Calculated properties

crystal  space group  case  functional  result  lab value
monoclinic GaB4As5  Cm  -  HISS  computed minimum direct band gap 1.661 eV; m_h* (harmonic average over directions) 0.247 m_e  -
K2CdBr2Cl2  C2/m  -2.25% biaxial strain in the (001) plane, other dimensions held  DFT-r2SCAN  computed minimum direct band gap 4.263 eV  -
CdZnSe2  R3m  -2% biaxial strain in the (0001) plane  DD-RSH-CAM  computed minimum direct band gap 1.905 eV  unstrained CdZnSe2 (alloy, F-43m): band gap = 2.1 eV (experimental value quoted from Adachi's 2009 compilation)
rhombohedral Mg6SeTe5  R3  +1% (10-10) biaxial strain  DFT-HSE06  computed minimum direct band gap 3.050 eV; strain energy per atom 1.192 meV atom⁻¹; avg. in-plane stress (+ = tension) 0.596 GPa  -
trigonal HfSnS4 (hafnium tin sulfide)  P3m1  -  evGW0@r2SCAN  computed minimum direct band gap 2.937 eV  -
SnO2  C2/m  -  DFT-HSE06  computed minimum direct band gap 3.245 eV  SnO2 (rutile, P42/mnm): band gap = 3.7 eV
CdAlSbTe  R3m  on the lattice of ZnAlSbTe  DFT-HSE06  computed minimum direct band gap 2.287 eV  -
Lu2CCl2  R-3m  at 4.5 GPa  N12-SX  computed minimum direct band gap 1.491 eV  -
MgCdSTe  P3m1  -  HSEsol  computed minimum direct band gap 1.468 eV  -
orthorhombic BaSr3H4P4  Imm2  -  DD-r2SCANH+SOC  computed minimum direct band gap 2.479 eV  -
trigonal Cd2HgS3 (cadmium mercury sulfide)  P3m1  -  DFT-HSE06  computed minimum direct band gap 1.369 eV  -
MgLi2SiTe4  I-42m  +2% uniaxial strain along [100]  MN12-L  computed minimum direct band gap 1.838 eV  -